Computed values

crystal, space group, system, theory, remark, result, expt.
FeB2, Pnma, at 15 GPa, PET-OMAD-S (machine-learned potential), -, V/N 6.7 Å³/atom, FeB2 (P6/mmm) at ambient pressure: volume 8.12 Å³/atom (diffraction)
Ca2CuO3, Immm, under uniaxial strain of -1% in the [100] direction, r2SCAN, -, V/N 12.3 Å³/atom, unstrained Ca2CuO3 (Immm): volume 12.56 Å³/atom (diffraction)
MnFe2Pt3, P2/m, -, PET-OMat-S (machine-learned potential), not the ground state, modulus of rigidity (Hill average) 78.39 GPa; E_Hill 205.1 GPa; Poisson's ratio (Voigt–Reuss–Hill average) 0.308; longitudinal wave velocity of the polycrystalline aggregate 4.407 km s⁻¹; transverse elastic wave velocity in the polycrystal 2.321 km s⁻¹; Debye temperature (elastic) 318.3 K, -
ZrTa2N, P4/nmm, -, vdW-DF2, -, E_form -0.93 eV per atom, -
ordered GaTe0.25S0.75, P3m1, (0001)-plane biaxial strain: -1.5%, PET-MAD-S 1.6+D3(BJ) (machine-learned potential), without LO-TO splitting, ω_max(Γ) 354 1/cm, -
Zr6NiIn2, P-62m, -, OFR2, -, "near-Fermi-level density of states (DOS, window half-width ≈ 0.4 eV) 1.138 states/eV per atom", -
ScKTe2, P-3m1, -, GW (G₀W₀@r2SCAN), -, theoretical minimum direct energy gap 2.549 eV, -
Ag2CdSnSe2Te2, Fmm2, -, r2SCAN, -, "lowest optical-branch frequency at the BZ center (negative for an imaginary mode) 24.51 1/cm; direction-averaged lattice contribution to the thermal conductivity at 300 K 0.986 W m⁻¹ K⁻¹; κl,avg (300 K, no isotope scattering) 0.990 W m⁻¹ K⁻¹", -
SrCoO6Br, P312, -, MS2, -, V/N 12.5 Å³/atom, -
SrPtAuZn, R3m, -, r2SCAN, -, E_form -0.70 eV per atom, -
Ag2CdGeSe2Te2, C2, under uniaxial strain of +0.5% in the [010] direction, PBEsol, -, V/N 28.3 Å³/atom, -
Cs2Sb2STe3, P1, -, r2SCAN, without LO-TO splitting, ω_max(Γ) 346 1/cm, -
Zr8AlGa, P4/m, -, HSE06, -, V/N 21.6 Å³/atom, -
ordered Zr0.25Ti0.75Se2, R-3m, -, OFR2, -, "near-Fermi-level density of states (DOS, window half-width ≈ 0.4 eV) 0.248 states/eV per atom", -
rhombohedral KNbO3, R3m, +4.5% shear strain between [11-20] and [1-100], r2SCANh, -, theoretical electronic band gap 3.31 eV, -
Al2SSe2, Imm2, -, HSE06, -, theoretical electronic band gap 3.30 eV, -
γ-Sn3N4, -, -, TM, -, V/N 13.2 Å³/atom, -
Ag2Sb2Se3S3, Cm, -, mBEEF, doubtful: the gap is so narrow that the bands may be crossed or inverted, theoretical electronic band gap 0.14 eV, -
MgSiO3 post-perovskite, -, under +3.38% shear between [010] and [100], TM, -, theoretical minimum direct energy gap 5.166 eV, "unstrained MgSiO3 (enstatite, Pbca): band gap 8.8 eV (300 K, normal-incidence specular reflectance)"
KNaIn2Br4, P2/m, -, HSE06, -, highest Gamma-point phonon wavenumber of the calculated cell 133.6 1/cm, -
KAsF6, R-3, -, r2SCAN, -, V/N 13.8 Å³/atom, "volume 14.17 Å³/atom (291 K, diffraction)"
VPt2S3Se3, P3m1, -, HSE06, -, net magnetic moment μ 0.14 μB per atom, -
Ni2CuZn4, I4/mmm, -, TM, -, E_form -0.11 eV per atom, -
CaGa2Se2Te2, Cccm, -, PET-OMAD-S (machine-learned potential), -, E_form -0.82 eV per atom, -
Rb2OsO2F4, C2/m, under +2.25% shear between [010] and [100], r2SCAN, -, lowest optical-branch frequency at the BZ center (negative for an imaginary mode) 69.35 1/cm; average high-frequency dielectric constant 2.546; long-wavelength refractive index n∞ averaged over polarisation directions 1.596, -
Ca2Au3, P-3m1, in the Ca2Cu3 lattice, HSE06, -, theoretical electronic band gap 0.00 eV, -
Ba3SrNb2O9, P-3m1, (10-10)-plane biaxial strain: -1.5%, HSE06, -, theoretical electronic band gap 4.53 eV, -
Mn4Fe3Ni, Fmm2, -, MACE-MPA-0 (machine-learned potential), -, transverse elastic wave velocity in the polycrystal 3.279 km s⁻¹; Debye temperature (elastic) 494.8 K, -
In4CN2O, I-42m, -, SOGGA, -, E_form -0.07 eV per atom, -
CaSbO2Cl, P2_1/m, (001)-plane biaxial strain: +1%, PBEsol, -, theoretical electronic band gap 3.26 eV, -
RbCa2Cl5, Immm, -, PET-MAD-S 1.6+D3(BJ) (machine-learned potential), -, modulus of rigidity (Hill average) 15.41 GPa; E_Hill 39.50 GPa; Poisson's ratio (Voigt–Reuss–Hill average) 0.282; longitudinal wave velocity of the polycrystalline aggregate 4.351 km s⁻¹; transverse elastic wave velocity in the polycrystal 2.399 km s⁻¹; Debye temperature (elastic) 266.7 K, -
PtSnSe, Pca2_1, -, PET-MAD-S 1.6 (machine-learned potential), without LO-TO splitting, ω_max(Γ) 209 1/cm, -